DFT results

| compound | space group | experimental value | functional | result |
|---|---|---|---|---|
| OsOF<sub>5</sub> (osmium(VII) oxide pentafluoride) | Pnma | - | r2SCAN+rVV10 | calculated E<sub>g</sub> (direct) 1.30 eV |
| ordered Hf<sub>0.75</sub>Ti<sub>0.25</sub>O<sub>2</sub> | P1 | - | r2SCANh | calculated E<sub>g</sub> (direct) 4.57 eV; ρ 8.81 g/cm3; formation energy ΔE<sub>cp</sub> relative to the most competing phases 24 meV/atom |
| Cs<sub>2</sub>Hg<sub>3</sub>S<sub>4</sub> (cesium mercury sulfide) | Ibam | optical gap = 2.8 eV (roughly, at an unstated temperature) | HSE06 | calculated E<sub>g</sub> (direct) 2.90 eV |
| MgCuP (magnesium copper phosphide) | Pnma | - | HSEsol | calculated E<sub>g</sub> (direct) 1.43 eV; ρ 4.53 g/cm3; formation energy ΔE<sub>cp</sub> relative to the most competing phases -52 meV/atom |
| Cs3Au3Sb2 | R-3m | - | HSEsol | calculated E<sub>g</sub> (direct) 1.75 eV; ρ 7.11 g/cm3 |
| AsBa<sub>2</sub>LaO<sub>6</sub> | Amm2 | - | HSE06 | calculated E<sub>g</sub> (direct) 4.44 eV; ρ 5.60 g/cm3; formation energy ΔE<sub>cp</sub> relative to the most competing phases 111 meV/atom |
| Cs<sub>4</sub>Pt<sub>2</sub>O (cesium platinum oxide) | C2/m | - | HSE06 | calculated E<sub>g</sub> (direct) 1.91 eV |
| Ra<sub>2</sub>BaCl<sub>6</sub> (radium barium chloride) | P-62m | - | HSE06 | calculated E<sub>g</sub> (direct) 5.89 eV |
| SrCa<sub>2</sub>MoO<sub>6</sub> (strontium calcium molybdenum oxide) | P2<sub>1</sub>/c | - | HSE06 | calculated E<sub>g</sub> (direct) 4.00 eV |
| Fe3CrO6 | R3 | - | r2SCAN | calculated E<sub>g</sub> (direct) 1.09 eV |
| CaClNSr | R-3m | - | HSE06 | calculated E<sub>g</sub> (direct) 3.13 eV |
| LiSrP (lithium strontium phosphide) | Pnma | - | HSE06 | calculated E<sub>g</sub> (direct) 1.92 eV |